Computed values

## orthorhombic In2AlP2Sb in Imm2, No. 44
PBEsol results
volume: 26.5 Å³ per atom

## tetragonal Zn2SSe in P-4m2, No. 115, (110) plane strained biaxially by +2.4%
revPBE+D3 results
minimum optical phonon frequency ω_min at the Γ point (imaginary modes negative): 35.97 cm-1

## Zn4S3Se in P3m1
PBEsol results
ΔHf: -0.78 eV per atom

## orthorhombic HfTiO4 (hafnium titanate) in Pmc2_1, No. 26
PET-OMAD-S (machine-learned potential) results
volume: 18.3 Å³ per atom

## InWO3 in Pm-3m, -1.5% uniaxial strain along [001]
PBEsol results
volume: 12.3 Å³ per atom

## monoclinic ScAlO3 (scandium aluminate) in Cm, No. 8
rigid-ion Morse (force field) results
volume: 11.2 Å³ per atom
observed: ScAlO3 (Pnma): volume 9.30 Å³/atom (diffraction)

## hexagonal NbReS2Se2 in P-6m2, No. 187
PBEsol results
density of electronic states g(E) within roughly 0.2 eV on either side of the Fermi level: 0.703 states/eV per atom

## cubic barium zirconate, (001) plane strained biaxially by -2.25%
rigid-ion Morse (force field) results
volume: 14.3 Å³ per atom
observed: unstrained BaZrO3 (Pm-3m): volume 14.73 Å³/atom (diffraction)

## orthorhombic W2MoO9 in Cmmm, No. 65, (001) plane strained biaxially by -2%
PET-MAD-S 1.6 (machine-learned potential) results
volume: 14.3 Å³ per atom

## Mg4STe3 in P-4m2
PBE results
electron effective mass: 0.21 m_e

## BaSrTi2O6 in Amm2, on the lattice of BaSrHf2O6
PW91 results
reciprocal of the direction-averaged inverse hole effective mass: 1.374 m_e

## GeTiO3 in Pm-3m
WC results
volume: 11.4 Å³ per atom

## C40 chromium disilicide, under 1.5 GPa pressure
HSE06 results
calculated Eg^dir: 1.480 eV
observed: CrSi2 (P6222) at ambient pressure: smallest direct gap 0.67 eV (optical absorption)

## monoclinic NiTi2S2Se2 in Cm, No. 8
PET-OMat-S (machine-learned potential) results
minimum optical phonon frequency ω_min at the Γ point (imaginary modes negative): 103.0 cm-1

## Nb2InC MAX phase in P63/mmc, +1.5% biaxial strain in the (11-20) plane, other dimensions held
r2SCAN results
density of electronic states g(E) within roughly 0.2 eV on either side of the Fermi level: 0.451 states/eV per atom
strain-induced change in total energy: 8.268 meV/atom
average in-plane stress (tensile positive): 5.633 GPa

## rhombohedral ScMnNi4In2 in R-3m, No. 166
MACE-MPA-0 (machine-learned potential) results
elastic constant C44: 29.82 GPa

## rhombohedral SrSnO3 (strontium stannate) in R-3, No. 148
PBEsol results
remark: doubtful
reciprocal of the direction-averaged inverse hole effective mass: 2.162 m_e

## trigonal PtAu3Bi2Sn2 in P3m1, No. 156
PW91 results
calculated electronic band gap: 0.00 eV

## InGaSe2 in P-6m2
PBE+D3 results
ΔHf: -0.57 eV per atom

## vacancy-ordered double perovskite cesium tellurium chloride, (001) plane strained biaxially by +2%
r2SCAN results
static relative permittivity: 6.9

## trigonal Zn3SSe2 in P3m1, No. 156, uniaxial ε_[1-100] = +1%, ε⊥ = 0
LDA results
calculated electronic band gap: 1.24 eV

## cubic ScTi3N4 in Pm-3m, No. 221
PET-OMAD-S (machine-learned potential) results
longitudinal sound speed in the polycrystalline material: 9.601 km s⁻¹
aggregate shear-wave velocity VS: 5.858 km s⁻¹
Debye temperature derived from elastic moduli: 904.7 K

## trigonal CdZn5S5Se in P3m1, No. 156
PBEsol+U results
calculated electronic band gap: 1.29 eV

## trigonal WVS2Se2 in P3m1, No. 156
r2SCAN+rVV10 results
density of electronic states g(E) within roughly 0.2 eV on either side of the Fermi level: 0.131 states/eV per atom
spin polarization near EF: -52.29 %
largest on-site spin moment: 1.003 μ_B

## monoclinic Hf2Zr2Si3Ge in Pm, No. 6, +2.4% biaxial strain parallel to (001), zero out-of-plane strain
PBEsol results
nearest-neighbor distance averaged over all atoms: 2.631 Å
shortest center-to-vertex distance in the Zr coordination polyhedron: 2.725 Å
first-shell Zr bond distance (max.): 3.010 Å

## orthorhombic HfMoTiN3 in Imm2, No. 44, (001) plane strained biaxially by +1%
PBE results
first-shell Mo bond distance (max.): 2.317 Å
out-of-plane strain normal to (001): -0.916 %

## cubic Co3NiFe8 in Pm-3m, No. 221
PET-OMat-S (machine-learned potential) results
remark: without LO-TO splitting
top zone-centre optical mode: 284 cm-1

## half-Heusler ScNiSb in F-43m, No. 216
PBEsol results
a-axis length: 6.034 Å
D_calc: 6.815 g/cm^3
nearest-neighbor distance averaged over all atoms: 2.613 Å
observed: a = 6.065 Å (MgAgAs type (half-Heusler))

## HfO2 in P42/nmc, +4.5% biaxial strain in the (001) plane
rev-vdW-DF2 results
volume: 11.7 Å³ per atom
observed: unstrained HfO2 (P21/c): volume 11.53 Å³/atom (diffraction)

## 1T-HfS2 in P-3m1, -1% biaxial strain in the (0001) plane
LDA results
strain-induced change in total energy: 2.531 meV/atom
average in-plane stress (tensile positive): -1.859 GPa

## tetragonal KTl2Mn2F7 in I4/mmm, No. 139
PBE+U results
volume: 17.2 Å³ per atom

## tetragonal K2Zn6O7 in P4_2/mnm, No. 136
r2SCAN results
remark: doubtful: the cell's symmetry or starting geometry may have kept it from a lower structure
shortest center-to-vertex distance in the O coordination polyhedron: 1.867 Å
first-shell O bond distance (max.): 2.035 Å